Computed values

Y4Rh7Sn6 (Im-3m) | r2SCAN meta-GGA | critical temperature Tc (Coulomb pseudopotential μ* = 0.10) 0.23 K | critical temperature Tc (Coulomb pseudopotential μ* = 0.16) 0.00 K
BaMn3P4O14 (P2_1/c), at 600 kelvin | r2SCAN+U | lattice thermal conductivity along the a axis 1.5 W/mK | lattice thermal conductivity along [010] 1.2 W/mK | lattice thermal conductivity κl in the c direction 1.5 W/mK
LaMn2AsN2 (P21/m) | r2SCAN meta-GGA (remark: has imaginary modes) | largest imaginary phonon frequency -418 1/cm
Be2PN3 (Cmc2_1) | r2SCAN meta-GGA | rms vibrational amplitude of Be in the a direction at 298 K 0.065 Å | rms displacement u_rms of Be along [010] at T = 298 K 0.064 Å | u_rms,∥c(Be, 298 K) 0.065 Å | rms vibrational amplitude of P in the a direction at 298 K 0.045 Å | rms displacement u_rms of P along [010] at T = 298 K 0.045 Å | u_rms,∥c(P, 298 K) 0.044 Å
InMg2CuS4 (I-42m), mobile electrons | r2SCAN+SOC | peak relaxation-time-normalized power factor at 300 K 1.9 ×10¹⁰ W/(m K² s) | peak relaxation-time-normalized power factor at 600 K 5.2 ×10¹⁰ W/(m K² s) | peak relaxation-time-normalized power factor at 900 K 9.3 ×10¹⁰ W/(m K² s)
Ga4GeSb2Se (I-42m), at 300 kelvin | r2SCAN+rVV10 | wavenumber below which modes carry 50% of the heat in a polycrystal with 100 nm grains 56 1/cm | wavenumber below which modes carry 90% of the heat in a polycrystal with 100 nm grains 119 1/cm
Ca6Si2NF (Fm-3m) | r2SCAN meta-GGA (remark: has imaginary modes) | largest imaginary phonon frequency -57 1/cm | highest phonon frequency ω_max 502 1/cm | highest zone-centre LO frequency 494 1/cm
VBa2O3F (Pmmn) | r2SCAN+U | mean on-site interatomic force constant (IFC) for Ba 118 N/m | mean on-site interatomic force constant (IFC) for V 312 N/m | mean on-site interatomic force constant (IFC) for O 148 N/m | mean on-site interatomic force constant (IFC) for F 39 N/m
AcSI (R-3m), at 600 kelvin | r2SCAN+rVV10 | median speed of the phonons responsible for heat conduction along the hardest heat-flow direction 0.74 km/s | median τph (heat carriers, lowest-κ direction) 23 ps
alpha-SnMnLi2S4 | r2SCAN and HSE06 | stiffness matrix element C44 15.6 GPa | stiffness matrix element C55 14.1 GPa | stiffness matrix element C66 17.0 GPa
BiN2F3 (P21/m), holes | r2SCAN+SOC | Seebeck coefficient S at T = 600 K and doping concentration 1e+18 cm⁻³ 772 uV/K | Seebeck coefficient S at T = 600 K and doping concentration 1e+19 cm⁻³ 573 uV/K | Seebeck coefficient S at T = 600 K and doping concentration 1e+20 cm⁻³ 375 uV/K | Seebeck coefficient S at T = 600 K and doping concentration 1e+21 cm⁻³ 177 uV/K
SnHgS (Cmcm) | r2SCAN+rVV10 (remark: has imaginary modes; without LO-TO splitting) | highest-frequency Γ mode without LO–TO splitting 265 1/cm
K2Na(CO3)(HCO3)·2H2O (Pnma) | r2SCAN+rVV10 (remark: without LO-TO splitting) | highest-frequency Γ mode without LO–TO splitting 3492 1/cm
barium metasilicate (BaSiO3) (P2_12_12_1) | r2SCAN meta-GGA | a-axis CTE at 300 K 13.4 ppm/°C | coefficient of linear thermal expansion (CLTE) parallel to b at 300 K 18.2 ppm/°C | linear thermal expansion coefficient along the c axis at 300 K 3.7 ppm/°C
Zn2GeTe4 (I-42m) | r2SCAN+rVV10 and r2SCAN | maximum longitudinal piezoelectric stress coefficient 0.06 C/m2 | largest longitudinal piezoelectric charge coefficient 1.1 pC/N | maximum shear piezoelectric coefficient d 2.3 pC/N | magnitude of the piezoelectric charge constant under hydrostatic pressure 0.0 pC/N | maximum longitudinal piezoelectric voltage coefficient g33* 10.3 mV m/N | maximum thickness-mode electromechanical coupling coefficient k_t² 0.0 %
trigonal cesium bismuth bromide | r2SCAN+rVV10 (remark: without LO-TO splitting) | highest-frequency Γ mode without LO–TO splitting 195 1/cm; vs experimental value: highest zone-centre phonon = 192 cm⁻¹ (trigonal (I), powder, 300 K, Raman)
Pt2NiCa2 (Immm) | r2SCAN meta-GGA | electron–phonon coupling constant λ 0.17 | share of the total EPC constant due to the three lowest-frequency phonon branches 39 % | critical temperature for superconductivity 0.00 K | superconducting critical temperature Tc (anisotropic calculation) 0.00 K | renormalized Sommerfeld coefficient γ0(1 + λep) 5.6 mJ/(K² mol of formula units) | density of states at the Fermi level for both spins 0.41 per eV per atom
MnBi3O7 (Pm) | r2SCAN+U and HSE06 (remark: signs depend on the cell's orientation) | e31 component of the piezoelectric stress tensor 0.60 C/m2 | e32 component of the piezoelectric stress tensor 0.44 C/m2 | e33 component of the piezoelectric stress tensor 1.07 C/m2 | e35 component of the piezoelectric stress tensor -0.27 C/m2
ZnSrOSe (Cmc2_1) | r2SCAN meta-GGA (remark: signs depend on the cell's orientation) | linear electro-optic coefficient r33 -1.46 pm/V | linear electro-optic coefficient r23 -0.90 pm/V | linear electro-optic coefficient r51 0.70 pm/V | linear electro-optic coefficient r13 0.64 pm/V | linear electro-optic coefficient r42 -0.59 pm/V
ordered BaTe0.5Se0.5 (Pmmn), mobile electrons | r2SCAN+SOC | Seebeck coefficient S at T = 300 K and doping concentration 1e+18 cm⁻³ -491 uV/K | Seebeck coefficient S at T = 300 K and doping concentration 1e+19 cm⁻³ -296 uV/K | Seebeck coefficient S at T = 300 K and doping concentration 1e+20 cm⁻³ -123 uV/K | Seebeck coefficient S at T = 300 K and doping concentration 1e+21 cm⁻³ -31 uV/K
PdFr2Cl6 (Fm-3m) | r2SCAN meta-GGA | electron-phonon contribution to the band gap temperature coefficient at 300 K (fixed lattice) -1.34 meV/K | fixed-lattice el-ph contribution to ΔEg(ZPR) -204 meV | phonon-induced band gap shift at 300 K (fixed lattice, including zero-point motion) -510 meV
germanium diarsenide (GeAs2) (Pbam), hole carriers | r2SCAN+SOC (remark: The undoped crystal's own electrons and holes change the coefficient by 10 μV/K or more up to 10¹⁸ per cm³ at 900 K, and the second set's often at heavier doping and lower temperature too. Those values hang on the gap, and on giving electrons and holes the same relaxation time. r2SCAN usually makes a gap too narrow. HSE06 gives these bands a gap of 1.24 eV) | peak relaxation-time-normalized power factor at 300 K 11 ×10¹⁰ W/(m K² s) | peak relaxation-time-normalized power factor at 600 K 20 ×10¹⁰ W/(m K² s) | peak relaxation-time-normalized power factor at 900 K 26 ×10¹⁰ W/(m K² s)
potassium aurate (KAuO2) (Pmmm), mobile electrons | HSE06+SOC | Seebeck coefficient S at T = 900 K and doping concentration 1e+18 cm⁻³ -718 uV/K | Seebeck coefficient S at T = 900 K and doping concentration 1e+19 cm⁻³ -520 uV/K | Seebeck coefficient S at T = 900 K and doping concentration 1e+20 cm⁻³ -326 uV/K | Seebeck coefficient S at T = 900 K and doping concentration 1e+21 cm⁻³ -156 uV/K
C2H3AgN4 (C2/c), hole carriers | r2SCAN+SOC | Seebeck coefficient S at T = 300 K and doping concentration 1e+18 cm⁻³ 719 uV/K | Seebeck coefficient S at T = 300 K and doping concentration 1e+19 cm⁻³ 520 uV/K | Seebeck coefficient S at T = 300 K and doping concentration 1e+20 cm⁻³ 322 uV/K | Seebeck coefficient S at T = 300 K and doping concentration 1e+21 cm⁻³ 123 uV/K